chalcopyrite CuInS2 (I-42d) was studied in PBEsol, where its melting temperature equals 1132 K. As measured, it has a melting point of 1400 K (chalcopyrite).

Within r2SCAN, AlB2-type TiB2 (P6/mmm) is found to have a C33 of 471.0 GPa, a C44 of 266.2 GPa, a ν_VRH of 0.117, a polycrystalline longitudinal sound velocity of 11.70 km/s, a vt (polycrystal) of 7.710 km/s and a Debye temperature (elastic) of 1231 K. When it is measured, the C33 is 440 GPa (hexagonal, single crystal, 298 K), the C44 is 260 GPa (single crystal, dynamic resonance), the Poisson's ratio is 0.11 (polycrystal), the longitudinal speed of sound is 10850 m/s (ceramic, ultrasonic), the transverse speed of sound is 7431 m/s, or 7.431 km/s (ceramic) and the Debye temperature is 820 K (calorimetric, low-temperature heat capacity).

trigonal Co3Ni4Cu3 (P3m1) (-3% biaxial strain in the (0001) plane) was studied in AM05, where its average DOS within approximately ±0.2 eV of the Fermi level equals 0.909 states/eV per atom, its spin polarization near the Fermi level equals -55.86 % and its highest spin moment of any atom equals 1.610 μ_B.

Within LDA, cubic dicobalt silicide (Co2Si) (Fm-3m) is found to have a ΔEf of -0.29 eV per atom. Experiment gives Co2Si (Pnma) a formation enthalpy of -115 kJ/mol (298 K).

Within PBEsol, γ-trilithium vanadate (-1.5% uniaxial strain along [001]) is found to have a V/N of 10.7 Å^3/atom. Experimentally, unstrained Li3VO4 (Pmn21) has a volume of 10.65 Å³/atom (diffraction).

hexagonal BaSrZn2Ge2 (P-6m2) was studied in PBE (remark: without LO-TO splitting), where its highest phonon wavenumber at q = 0 (without LO–TO splitting) equals 190 1/cm.

Within AM05, hexagonal Ag2In (P63/mmc) (at 6 GPa) is found to have a V/N of 17.8 Å^3/atom.

cuprite (red copper oxide) (+1.2% biaxial strain in the (111) plane) was studied in optB88-vdW, where its softest optical mode frequency at q = 0 (negative if unstable) equals 52.06 1/cm.

hexagonal ordered W0.75Mo0.25Se2 (P-6m2) was studied in rev-vdW-DF2, where its V/N equals 20.6 Å^3/atom.

monoclinic Sc4In3YN8 (Pm) was studied in MACE-MPA-0 (machine-learned potential), where its incompressibility equals 172 GPa.

hexagonal MoSSe (P63mc) (+2.4% biaxial strain in the (0001) plane) was studied in rev-vdW-DF2, where its E(ε) − E(0) equals 15.83 meV atom⁻¹ and its average in-plane stress (σxx + σyy)/2 (tensile > 0) equals 5.239 GPa.

hexagonal ordered W0.5Mo0.5S2 (P-6m2) (+1.2% uniaxial strain along [0001]) was studied in HSE06@PBE, where its computed bandgap energy equals 1.36 eV. Measurements on unstrained W0.5Mo0.5S2 (alloy, P63/mmc) find a band gap of 1.4 eV (photoluminescence at ambient conditions).

Within r2SCAN, rhombohedral CdMnTi2O6 (R3) is found to have a magnetic moment of 0.50 Bohr magnetons per atom.

Within PBE+D3(BJ), trigonal In3GaTe2Se2 (P3m1) (-0.5% uniaxial strain along [1-100]) is found to have a V/N of 30.7 Å^3/atom.

HfGeO4 (P21/m) was studied in PBE, where its V/N equals 11.7 Å^3/atom. Experiment gives HfGeO4 (I41/a) a volume of 10.34 Å³/atom (diffraction).

trigonal AlBN2 (P3m1) (+2.4% uniaxial strain along [0001]) was studied in PBE0@PBE, where its computed minimum vertical band gap equals 6.837 eV.

Within HSE06@PBE, trigonal Zn6S3SeTe2 (P3m1) is found to have a computed minimum vertical band gap of 1.234 eV.

orthorhombic ordered Hf0.5Ti0.5N (Pmmn) was studied in PET-OMat-S (machine-learned potential), where its Voigt–Reuss–Hill shear modulus equals 125.9 GPa, its aggregate Young's modulus Y (VRH) equals 322.9 GPa, its ν_VRH equals 0.283, its polycrystalline longitudinal sound velocity equals 6.491 km/s, its vt (polycrystal) equals 3.573 km/s and its Debye temperature (elastic) equals 537.9 K.

Within r2SCAN, orthorhombic Mg2CdZn3O6 (Pmmm) (-0.8% biaxial strain in the (001) plane) is found to have a largest O–ligand distance in the first coordination shell of 2.303 Å and a relative change in the (001) interplanar spacing of 0.596 %.

Within r2SCAN, CdZn4S5 (I-4m2) is found to have a harmonic mean of the directional hole effective masses of 0.403 m_e.

Within r2SCAN, monoclinic NbW2Mo (Pm) is found to have a cell length a of 2.763 Å, a unit-cell parameter b of 4.512 Å, a c-axis length of 5.310 Å, a mass density of 14.17 g/cm³, a mean NN distance of 2.757 Å and a conventional unit cell angle β of 99.91 degrees.

tetragonal Hg3S2Se (I-4m2) was studied in LDA (remark: without LO-TO splitting), where its highest phonon wavenumber at q = 0 (without LO–TO splitting) equals 267 1/cm.

Within PBE, FeB-type TiSi (Pnma) (+3.6% biaxial strain in the (001) plane, other dimensions held) (remark: doubtful) is found to have an average DOS within approximately ±0.2 eV of the Fermi level of 0.340 states/eV per atom.

Sn2GeSeTe2 (P-3m1) (-0.8% biaxial strain in the (0001) plane) was studied in PBE, where its V/N equals 29.4 Å^3/atom.

monoclinic MgZn5O6 (Cm) was studied in WC, where its electron effective mass m* equals 0.18 m_e.

alpha-LiMgP (+0.5% uniaxial strain along [110]) was studied in PBEsol, where its static dielectric constant ε0 equals 11.5.

Within RPBE, cubic perovskite strontium titanium trioxide is found to have a ν_VRH of 0.222, a polycrystalline longitudinal sound velocity of 7.708 km/s, a vt (polycrystal) of 4.609 km/s and a Debye temperature (elastic) of 653.3 K. Experimentally, SrTiO3 (Pm-3m) has a Poisson's ratio of 0.23, a longitudinal speed of sound of 8.029 km/s (perovskite, cubic, 298 K, Hill average of single-crystal constants, ultrasonic pulse), a transverse speed of sound of 4.78 km/s (perovskite structure, polycrystal) and a Debye temperature of 515 K (from heat capacity below 9 K, on a single crystal).

Within TPSS, perovskite RbMnF3 (Pm-3m) (+2% biaxial strain in the (001) plane) (remark: doubtful) is found to have a harmonic mean of the directional hole effective masses of 3.089 m_e.

Within r2SCAN, rhombohedral TiNbRu4Al2 (R-3m) (+1% biaxial strain in the (0001) plane) is found to have a relative change in the (0001) interplanar spacing of -0.843 %.

Within PBE, rutile iridium(IV) oxide is found to have an average DOS within approximately ±0.2 eV of the Fermi level of 0.469 states/eV per atom.

Within PBEsol, wurtzite gallium monoarsenide (+2.4% uniaxial strain along [0001]) is found to have a computed bandgap energy of 0.20 eV. Measurements on unstrained GaAs (zincblende, F-43m) find a band gap of 1.4 eV.

Within PBEsol, trigonal CdBe2N2 (P-3m1) (on the lattice of MgBe2N2) is found to have a mean NN distance of 1.769 Å and a ⟨dNN⟩ (Cd site, 6-fold coordination) of 2.278 Å.